DFT results

* titanium palladium silicide (TiPdSi) (space group Pnma): PBEsol ΔEf -0.93 eV per atom
* Mg2YLuAu4Zn4 (space group P2/c), 2/2 superlattice: r²SCAN ΔEf -0.60 eV per atom
* potassium iron ruthenium oxide (K2FeRuO6) (space group Fm-3m), 1/1 superlattice: OFR2 (remark: doubtful: it includes the strain energy of another functional's geometry) ΔEf -1.28 eV per atom
* nickel palladium silicide (Ni2Pd2Si) (space group Cmmm), 1/1 superlattice: SOGGA ΔEf -0.31 eV per atom
* tetragonal BaO2 (space group I4/mmm): r²SCAN (remark: doubtful: two programs disagree under PBEsol) ΔEf -2.14 eV per atom; vs measured: formation enthalpy = -634.2 kJ/mol, or -2.191 eV/atom (298 K, Kubaschewski thermochemical tables)
* PtAg5 intermetallic (space group P4/mmm): PBEsol ΔEf 0.01 eV per atom
* Sc4SbAsS2 (space group R-3m), 2/2 superlattice: PET-OMat-S (machine-learned potential) ΔEf -1.50 eV per atom
* ordered Nb3Te0.5S0.5 (space group Pm-3), 1/1 superlattice: AM05 ΔEf -0.18 eV per atom
* Ti3Pt intermetallic (space group Pm-3m): PET-MAD-S 1.6 (machine-learned potential) ΔEf -0.52 eV per atom
* ordered Sr0.5Ca0.5O (space group P-3m1), 3/3 superlattice: PBEsol ΔEf -2.92 eV per atom
* ordered PbSi2.5Ge2.5 (space group P-1), 2/2 superlattice: PBEsol ΔEf 0.17 eV per atom
* LaYAs2Te2 (space group Pmc21), 1/1 superlattice: PET-MAD-S 1.6 (machine-learned potential) ΔEf -1.41 eV per atom
* cobalt aluminum germanide (CoAlGe) (space group Pnma): BEEF-vdW ΔEf -0.26 eV per atom
* Hg2Ge2SeS (space group Pmm2), 1/1 superlattice: PBEsol ΔEf -0.13 eV per atom
* cobalt nickel indium antimonide (CoNi2InSb) (space group P-6m2): PET-OMat-S (machine-learned potential) ΔEf -0.07 eV per atom
* Hf6SnGeN2 (space group C2/m), 2/2 superlattice: PBEsol ΔEf -1.16 eV per atom